formula  symmetry  system  functional  remark  result  experiment
Ga₂TeSe  -  neutral vacant Ga site (VGa) (next to 1 Ga and 3 Se) in a sheet, cell size N_atoms = 36  DFT (PBEsol)  -  thickness excluding van der Waals radii 5.089 angstrom; average outward breathing displacement of the defect's nearest neighbours -0.635 angstrom; maximum atomic displacement in the host lattice 1.745 angstrom  -
Al₂InAs₂P  P3m1  neutral P-on-As antisite (PAs) (next to 4 Al), cell size N_atoms = 54  r2SCANh  -  theoretical largest E_g near the Fermi energy 2.383 eV; theoretical energy gap between occupied and unoccupied states 2.383 eV  -
CsCl-type RhFe  -  (110) slab, slab thickness = 10.6 Å  DFT (PBEsol)  -  density of electronic states g(E) within roughly 0.2 eV on either side of the Fermi level 0.902 states/eV per atom; spin polarisation in the vicinity of the Fermi level -65.43 %; maximum local spin moment 3.223 μB  -
Ga₄ScYN₆  Cm  C substituting for N (CN) (site 3 of 4), 16.7% C doping  DFT (PBE)  -  a-axis lattice constant 5.907 angstrom; cell parameter along the b axis 10.41 angstrom; length of lattice vector c 5.194 angstrom; average distance from the dopant site to its 4 nearest neighbors 2.218 angstrom; ΔV/V (per-atom volumes) 1.496 %  -
Al₂In₃P₅  Cm  Sb substituting for P (SbP) (site 4 of 5), 1/15 substitution  PET-MAD-S 1.6 (machine-learned potential)  -  substitution energy 1.12 eV  -
SnSi3C2Ge2  P3m1  neutral Ge vacancy (site 1 of 2), 32-atom cell, from the pure elements  PET-OMAD-S (machine-learned potential)  -  ΔE_f 1.63 eV  -
CrMgO₄  I4₁/amd  (110) slab, slab thickness = 4.7 Å  AM05  doubtful  theoretical min. direct gap 2.045 eV  -
CuInY₂  P4/mmm  -  DFT (r2SCAN)  -  bulk elastic modulus 68 GPa  -
Sc₂O₃  C2/m  (100) slab, slab thickness = 11.3 Å  MACE-MPA-0 (machine-learned potential)  -  E_surf 1.00 J m-2  -
PbSiC₂  P3m1  neutral interstitial Li atom (Liᵢ), cell size N_atoms = 36  DFT (r2SCAN)  doubtful  net μ_spin per cell 0.000 μB; maximum local spin moment 0.000 μB  -
hcp Pb  P63/mmc  (0001) surface, 14.9 Å film  DFT (PBE)  -  E_surf 0.33 J m-2  Pb (Fm-3m): mean surface energy = 0.56 J/m² (generally measured just below the melting point)
Al₇Ga  R3̄m  (112̄0) slab, slab thickness = 4.1 Å  WC  -  vacuum work function 4.03 eV  -
AlGaAs₂  Pmn2₁  Si substituting for As (SiAs) (next to 3 Al and 1 Ga), 1/16 substitution  DFT (r2SCAN)  -  a-axis lattice constant 4.014 angstrom; cell parameter along the b axis 8.024 angstrom; length of lattice vector c 5.674 angstrom; average distance from the dopant site to its 4 nearest neighbors 2.414 angstrom; ΔV/V (per-atom volumes) 0.074 %  -
Cu₃BaO₄  Cmmm  neutral vacant Cu site (VCu) (site 2 of 2), cell size N_atoms = 32  DFT-LDA  -  density of electronic states g(E) within roughly 0.4 eV on either side of the Fermi level 0.364 states/eV per atom  -
AlBAs₂  R3m  (112̄0) slab, slab thickness = 5.5 Å  DFT (PBE)  -  E_vac − E_CBM 3.85 eV  -
MgZnCd4O6  Cm  -  SevenNet-0 (machine-learned potential)  -  volume 15.3 A^3/atom  -
CdP₄  P2₁/c  (010) slab, slab thickness = 7.7 Å  DFT (PBEsol)  doubtful: the cells may differ in a second way, such as a distortion that only some of them made, so their differences needn't come from the stated change  E_surf 0.84 J m-2  -
NaYS2  R-3m  (11-20) surface, 8.0 Å film  PET-OMat-S (machine-learned potential)  -  E_surf 0.76 J m-2  -
ZnHgSe₂  R3m  (112̄0) slab, slab thickness = 4.1 Å  DFT (PBEsol)  -  theoretical min. direct gap 1.659 eV  -
Mo₂S₂SeTe  P3m1  neutral vacant Mo site (VMo) (next to 3 S and 3 Te), cell size N_atoms = 24  DFT-LDA  doubtful: the moment doesn't fit the electron count, so bands are partly filled on this k-mesh  net μ_spin per cell 0.707 μB; maximum local spin moment 0.112 μB  -
MoWNb  Fmm2  (010) slab, slab thickness = 4.5 Å  DFT (r2SCAN)  -  theoretical E_g 0.00 eV  -
orthorhombic ZnCl₂  -  (100) slab, slab thickness = 9.6 Å  RPBE  doubtful: it includes the strain energy of another functional's geometry  E_surf 0.23 J m-2  -
AlZnIr₄B₄  C2/m  -  DFT (PBEsol)  -  bulk elastic modulus 257 GPa  -
Zn₂PBr  R3m  biaxially strained by +1% in the ordered crystal's own (0001) plane  DFT (PBE)  -  a-axis lattice constant 4.025 angstrom; length of lattice vector c 21.93 angstrom  -
Ga2NAs  P3m1  (11-20) surface, 3.6 Å film  PBE+D3(BJ)  doubtful: it includes the strain energy of another functional's geometry  E_surf 0.29 J m-2  -
WS₂  P6₃/mmc  2D slab, number of layers: 3  hybrid DFT (HSE06)  -  VBM depth below vacuum 5.54 eV  WS2 (R3m): ionisation energy = 5.74 eV (film, 1 layer)
SnSi₄C₅  R3m  neutral vacant C site (VC) (site 5 of 5), cell size N_atoms = 30  DFT (PBE)  -  average outward breathing displacement of the defect's nearest neighbours -0.026 angstrom; maximum atomic displacement in the host lattice 0.200 angstrom  -
tetragonal SrZrO3  I4/mcm  -  PBE0@PBE  -  theoretical E_g 6.21 eV  -
tetragonal LaOCl  -  S substituting for Cl (SCl), 1/16 substitution  DFT (r2SCAN)  -  net μ_spin per cell 1 μB  -
ScHf5  P-62m  (10-10) surface, 19.1 Å film  DFT (PBEsol)  -  vacuum work function 3.30 eV  -
GaAlIn₄As₆  C222  -  DFT (PBE)  -  volume 27.5 A^3/atom  -
AlGaLi₂O₄  C2/m  -  MACE-MPA-0 (machine-learned potential)  without LO-TO splitting  ω_max(Γ) 617 cm⁻¹  -